Computed values

Within GGA-PBEsol, CsCl-type lanthanum monoantimonide (Pm-3m, No. 221) is found to have a mean atomic volume of 29.7 Å3/atom. Measurements on LaSb (Fm-3m) find a volume of 34.35 Å³/atom (diffraction).

AlPS2Se2 (P1, No. 1) was studied in GGA-PBEsol, where its G_VRH equals 14.70 GPa, its Young's modulus (Voigt–Reuss–Hill average) equals 36.22 GPa, its Voigt-Reuss-Hill Poisson ratio ν_VRH equals 0.232, its speed of sound (longitudinal, polycrystalline) equals 3.594 km/s and its polycrystalline shear wave velocity equals 2.123 km/s.

I2Br (C2) (-1% uniaxial strain along [100]) was studied in HSE06+D3 (remark: doubtful: it relaxed to a cell whose proportions differ from the given one's by over 8%), where its effective mass of electrons equals 0.96 mₑ.

Within MACE-MPA-0 (machine-learned potential), Nb3Cr2Mo4 (P-3m1, No. 164) is found to have a mean atomic volume of 15.6 Å3/atom.

Within GGA-PBEsol, AuAg4CuSn4 (Pm, No. 6) ((100) biaxial strain, ε = -0.5%) is found to have an average DOS within approximately ±0.2 eV of the Fermi level of 0.322 states/eV per atom, a strain energy Es of 0.089 meV atom⁻¹ and a mean biaxial stress (tension positive) of -0.187 GPa.

Within rVV10, MnGeCl4 (C2/m, No. 12) is found to have a bulk modulus of 24 GPa.

C14H8Se2 (Pbca, No. 61) (at 4 GPa) was studied in rVV10, where its mh* (harmonic average over directions) equals 1.008 mₑ.

Ag8In3Sn (R3m, No. 160) (+1% [0001] uniaxial strain) was studied in r²SCAN, where its average DOS within approximately ±0.4 eV of the Fermi level equals 0.330 states/eV per atom, its strain energy Es equals 0.361 meV atom⁻¹ and its uniaxial stress (+ tensile, − compressive) equals 0.702 GPa.